Simulation summary

[diffusion Monte Carlo on cohesion (with LDA's fixed nodes)] Sb [I-43m, #217]: cohesive energy by diffusion Monte Carlo = 2.34 eV per atom [experiment: Sb (R-3m): cohesive energy 264.4 kJ/mol, or 2.74 eV per atom]
[r2SCAN+U] FeZrSbO6 [P42nm, #102]: shear modulus = 98 GPa, Young's modulus = 254 GPa
[DFT (r2SCAN)] Ti3Pd2 [P4/mmm, #123], (105) surface: work function = 4.02 eV
[DFT (r2SCAN)] Y3Ni6Ge2 [Im-3m]: volume = 15.5 Å³ per atom
[DFT (r2SCAN)] SrAuGa [Imm2, #44], (011) surface: surface energy = 0.63 J/m²
[DFT (r2SCAN)] CoPt3 [Pm-3m]: density = 18.44 g/cm³, energy above competing phases = -3 meV/atom, cohesive energy = 5.58 eV/atom, states at Fermi level = 0.79 per eV per atom
[DFT (r2SCAN)] NaNbO3 [R3c, #161]: shear modulus = 53 GPa, Young's modulus = 138 GPa
[r2SCAN+U] Ni2O(SO4) [C2/m, #12], (001) surface: surface energy = 0.46 J/m²
[the RPA on the spins' coupling (on r2SCAN+U's orbitals)] Ga2VSe4 [P-3m1]: lead of parallel spins by the RPA = -27 meV per magnetic atom
[DFT (r2SCAN)] Ti6GaC4 [Cmcm, #63]: volume = 11.9 Å³ per atom
[DFT (r2SCAN)] Sc3CuGa2 [P-3m1], (01-14) surface: work function = 3.93 eV
[r2SCAN+U, by a search for non-collinear orders] ZnMnFe4O8 [F-43m, #216]: net moment with spins free to turn = 15.00 μB per formula unit
[diffusion Monte Carlo on cohesion (with LDA's fixed nodes)] antifluorite Rb2O [Fm-3m]: cohesive energy by diffusion Monte Carlo = 2.55 eV per atom [experiment: cohesive energy 2.569 eV per atom (cubic, 0 K)]
[DFT (r2SCAN)] beta-PbO2 [P42/mnm]: volume = 14.1 Å³ per atom [experiment: volume 13.87 Å³/atom (diffraction)]
[DFT (r2SCAN)] Nb2Be17 [R-3m]: shear modulus = 162 GPa, Young's modulus = 354 GPa [experiment: shear modulus 143 GPa (hR19), Young's modulus 296 GPa (polycrystal, 298 K, dynamic)]
[hybrid DFT (HSE06)] Sr4SeS3 [C2/m, #12]: calculated band gap = 3.30 eV